Calculated properties

ferroelectric NaNO₂, +1.6% uniaxial strain along [010], other dimensions held
functional: DFT-r2SCAN
calculated bandgap: 2.88 eV
observed: unstrained NaNO2 (Imm2): optical gap 3.14 eV (293 K)

Re₂Se₃Te [#156], at 4 GPa
functional: rev-vdW-DF2
calculated bandgap: 0.00 eV

RbCl [#221], +1% biaxial strain in the (111) plane
functional: DFT-PBE
calculated bandgap: 4.72 eV
observed: unstrained RbCl (rocksalt, Fm-3m): band gap 8.2 eV (80 K, direct, Γ15(3/2)-Γ1 interband threshold, optical absorption)

Zn₂SSe [#115], +0.5% biaxial strain in the (001) plane
functional: HSE06@PBE
calculated bandgap: 2.50 eV

SnSiO₄ [#186]
functional: HSE06@PBE
calculated bandgap: 4.92 eV

rutile TiO₂ [#136], -1.5% biaxial strain in the (110) plane
functional: DFT-HSE06
calculated bandgap: 3.45 eV
observed: unstrained TiO2 (rutile, P42/mnm): band gap 3.0 eV (direct)

KRbY2Cd2As4 [Cm], +3% biaxial strain in the (001) plane
functional: HSE06@PBE
calculated bandgap: 1.20 eV

InTe [#12]
functional: PBE+D3(BJ)
remark: doubtful: the gap is so narrow that the bands may be crossed or inverted
calculated bandgap: 0.10 eV
observed: InTe (I4/mcm): band gap 0.22 eV (polycrystal, optical absorption)

4H-CdI₂
functional: DFT-r2SCAN
calculated bandgap: 2.60 eV
observed: band gap 3.2 eV (an indirect gap, at an unstated temperature, by optical absorption, on a single crystal)

KLaHf2O6 [Amm2], at 8 GPa, started as Amm2
functional: DFT-PBE
calculated bandgap: 3.52 eV

Sr₂MgPb₂O₇ [#113]
functional: DFT-PBEsol
calculated bandgap: 1.33 eV

NbVO₅ [#8], +1.6% biaxial strain in the (001) plane
functional: DFT (LDA)
calculated bandgap: 1.53 eV

BiSbTe₃ [#160]
functional: DFT-HSE06
calculated bandgap: 0.32 eV

AgLiTaNbO6 [R3]
functional: HSE06@PBE
calculated bandgap: 3.98 eV

rhombohedral Bi₂Se₃, +1% biaxial strain in the (0001) plane
functional: PBE0
calculated bandgap: 1.01 eV
observed: unstrained Bi2Se3 (tetradymite, R-3m): band gap 0.27 eV (298 K)

Cu₂TaNbO₆ [#146], at 6 GPa
functional: HSEsol
calculated bandgap: 1.66 eV

GeSiO₄ [#65], at 6 GPa
functional: mBJ
calculated bandgap: 5.13 eV

TaRhIrCo [Pmmm]
functional: DFT-r2SCAN
calculated bandgap: 0.00 eV

LaScAl₂O₆ [#44], at 4.5 GPa
functional: r²SCAN+rVV10
calculated bandgap: 4.24 eV

CrWN₂ [#25], +3% shear strain between [010] and [001]
functional: DFT-PBEsol
remark: doubtful
calculated bandgap: 0.00 eV

ScInGa2O6 [R3], +2.4% biaxial strain in the (0001) plane
functional: DFT-HSE06
calculated bandgap: 3.83 eV

Ti₅Co₁₁ [#99]
functional: DFT-PBEsol
calculated bandgap: 0.00 eV

WMo₃S₆Se₂ [#187]
functional: PBE+D3(BJ)
calculated bandgap: 0.74 eV

AgSbS₂ [#47], +2.4% biaxial strain in the (001) plane
functional: DFT-PBE
calculated bandgap: 0.00 eV
observed: unstrained AgSbS2 (phase not stated): band gap 1.73 eV